First-principles data

r²SCAN gives Ba2YInO3 [P4/nmm] a density of 5.43 g/cm3, a formation energy with respect to competing phases of 109 meV/atom, a cohesive energy (E_coh) of 5.34 eV atom⁻¹ and a D(EF) of 0.21 per eV per atom. r²SCAN gives the LuCu16B15S32(101) surface [P-4] (remark: perhaps lowered by a distortion) a surface energy σ of 0.36 J m-2. r²SCAN gives tantalum disulphide [P63/mmc] a density of 6.61 g/cm3, a formation energy with respect to competing phases of -20 meV/atom, a cohesive energy (E_coh) of 5.82 eV atom⁻¹ and a D(EF) of 0.55 per eV per atom. As measured, TaS2 (P63/mmc) has a density of 6.86 g/cm³ (hexagonal). As measured, TaS2 (phase not stated) has a cohesive energy of 5.87 eV per atom. r²SCAN predicts that SrLa2SnF4 [R-3m] has a bulk modulus B of 63 GPa. r²SCAN gives ordered Mg0.8Zn0.2O [C2/m] a calculated band-gap energy of 4.43 eV. r²SCAN gives the (0001) surface of Ti3Ga2N2 [R-3m] a surface energy σ of 1.05 J m-2. r²SCAN gives Ti3WC4 [P63mc] a density of 7.71 g/cm3, a formation energy with respect to competing phases of 4 meV/atom, a cohesive energy (E_coh) of 7.36 eV atom⁻¹ and a D(EF) of 0.17 per eV per atom. r²SCAN+rVV10 predicts that Ga8O11F2 [C2/m] has a mean atomic volume of 10.6 Å3/atom. r²SCAN gives Pd5Cu2Ge [Pbam] an elastic shear modulus of 47 GPa and an elastic modulus (E) of 130 GPa. r²SCAN gives Pd3Se8 [P1] a magnetic moment per atom of 0.00 μB per atom. r²SCAN gives the (11-2) surface of AcRhSi3 [C2/m] a WF of 4.01 eV. r²SCAN predicts that the (212) surface of FrRb11(OCN)11(SeCN) [P1] has a surface energy σ of 0.19 J m-2. r²SCAN predicts that the (100) surface of TiTc2Si [Fm-3m] has a surface energy σ of 2.33 J m-2. r²SCAN predicts that LiNiCuIn [Pmmm] has a density of 7.43 g/cm3, a cohesive energy (E_coh) of 3.22 eV atom⁻¹ and a D(EF) of 0.446 per eV per atom. HSE gives ZrSn3O8 [Pmmm] a calculated minimum direct energy gap of 3.14 eV and a calculated band-gap energy (incl. SOC) of 3.14 eV. r²SCAN predicts that the (112) surface of YHfAu6 [P4mm] has a surface energy σ of 1.20 J m-2. HSE predicts that NaCuMgSnS4 [Pc] has a calculated band-gap energy of 2.08 eV. HSE predicts that Sr2Ca2Ru2O9 [P321] has a calculated minimum direct energy gap of 2.80 eV, a density of 4.86 g/cm3 and a formation energy with respect to competing phases of 44 meV/atom. r²SCAN gives CaRhO3 [Pbam] an E_f of -1.81 eV atom⁻¹. GGA-PBEsol gives the (11-23) surface of PbNb2O6 [R3m] (remark: perhaps lowered by a distortion) a surface energy σ of 0.65 J m-2. HSE predicts that SrCaScTaO6 [Pc] has a calculated minimum direct energy gap of 5.38 eV and a calculated band-gap energy (incl. SOC) of 5.29 eV. r²SCAN+rVV10 predicts that the CdGa2Al2SiSb6(105) surface [I-42d] (remark: may be polar) has a surface energy σ of 0.75 J m-2. r²SCAN gives CoPt [P63/mmc] an E_f of -0.09 eV atom⁻¹. Experimentally, CoPt (P4/mmm) has a formation enthalpy of -25 kJ/mol (thermochemical compilation). HSE predicts that SrLaPrCo2ThO8 [Cm] (remark: 4f moments left out) has a highest magnetic moment on any atom of 2.51 μ_B, a saturation magnetisation μ_0M_s of 0.00 T and an energy advantage of parallel spin alignment over the best alternative arrangement of -58 meV per magnetic atom. r²SCAN gives the neutral Se vacancy (V_Se) in LiLa6Al3Se14 [P3] a total magnetic moment difference (cell with one vacancy minus perfect cell) of 0.00 μ_B. G0W0@r²SCAN (with r²SCAN's spin-orbit coupling added) predicts that SrBiO2Cl [Cmcm] has a calculated lowest direct energy gap at the G0W0 level including spin–orbit interaction of 5.02 eV and a calculated direct QP gap minus fundamental QP gap (G_0W_0, SOC included) of 0.06 eV. r²SCAN gives Na3Fe2Co10As36 [P-3] a mean atomic volume of 16.5 Å3/atom. r²SCAN+D4 predicts that lithium hexachlorohafnate [R-3] has a bulk modulus B of 16 GPa. r²SCAN predicts that K2BeS2 [Ibam] has a density of 2.14 g/cm3, a formation energy with respect to competing phases of -44 meV/atom and a cohesive energy (E_coh) of 3.62 eV atom⁻¹. r²SCAN predicts that the Y8ZrN11(001) surface [P4/mmm] has a WF of 2.90 eV. r²SCAN predicts that Zr2SbO3 [P4/nmm] has a mean atomic volume of 13.9 Å3/atom. r²SCAN gives the CsCu2PaSe4(001) surface [C2/m] a surface energy σ of 0.16 J m-2.